With PBE+D3(BJ), we obtain for CuSnO2 in P4mm (-3% [100] uniaxial strain) (remark: doubtful) a ΔE vs. the undeformed cell of 5.811 meV/atom.

With PBE0@PBE, we obtain for ordered Ta0.5Nb0.5N in C2 (-1.2% [100] uniaxial strain) a calculated band gap of 1.8 eV.

With DFT-HSE06, we obtain for HfSiO4 in I4_1md (constrained to the HfTiO4 lattice) a calculated minimum direct energy gap of 4.440 eV.

With DFT-PBEsol, we obtain for zinc-blende Si0.5Ge0.5 in F-43m an incompressibility of 81 GPa.

Calculations on KCuInS3 in Imm2 with PBE+D3(BJ) yield a N(E) within ~0.2 eV of EF of 0.374 states/eV per atom.

Calculations on Zn2SSe in P63mc (+3% biaxial strain in the (0001) plane) with DFT-PBE yield a relative change in the (0001) interplanar spacing of -1.665 %.

Calculations on K2AgInBr6 in Fm-3m with PET-OMAD-S (machine-learned potential) yield a cell volume per atom of 32 Å3/atom.

Calculations on Hf3Zr3AlPb in R-3 with DFT (LDA) (remark: doubtful: it includes the strain energy of another functional's geometry) yield an enthalpy of formation of -0.2 eV atom⁻¹.

With WC, we obtain for ordered Ge0.25Sn0.75O2 in Immm a calculated band gap of 0.3 eV.

With DFT-PBEsol, we obtain for Li2S in Pn-3m an enthalpy of formation of -1.0 eV atom⁻¹. Experimentally, Li2S (Fm-3m) has a formation enthalpy of -441.4 kJ/mol (298 K).

With PET-OMat-S (machine-learned potential), we obtain for CdBeSeTe in Pmm2 (remark: without LO-TO splitting) a highest-frequency Γ mode without LO–TO splitting of 453 cm^-1.

Calculations on CuSe in Fm-3m with PBE+D3(BJ) yield an enthalpy of formation of -0.1 eV atom⁻¹. As measured, CuSe (P63/mmc) has a formation enthalpy of -39.6 kJ/mol (at 298 K, by calorimetry).

With DFT-PBEsol, we obtain for inverse spinel MgGa2O4 in Imma (+1.5% uniaxial strain along [001]) an a of 5.795 Å, a b of 5.888 Å, a length of lattice vector c of 8.382 Å, a crystal density of 5.290 g/cc, an average nearest-neighbor distance ⟨dNN⟩ of 1.916 Å and a d_min(Mg–first shell) of 2.035 Å. Measurements on unstrained MgGa2O4 (spinel, Fd-3m) find a density of 5.298 g/cm³ (X-ray density).

Calculations on Pb6O in P-31c with DFT-PBEsol yield a cell volume per atom of 26 Å3/atom.

With DFT-PBEsol, we obtain for C14 TiCr2 a crystal density of 6.471 g/cc, an average nearest-neighbor distance ⟨dNN⟩ of 2.503 Å, an a of 4.826 Å, a length of lattice vector c of 7.729 Å and an avg. NN distance at the Cr site (6 neighbors) of 2.405 Å. When it is measured, a = 4.9, c = 7.927 Å (hexagonal, high-temperature form).

With DFT-PBE, we obtain for ordered Ge0.25Sn0.75O in Cm a conduction-band effective mass of 0.33 m_0.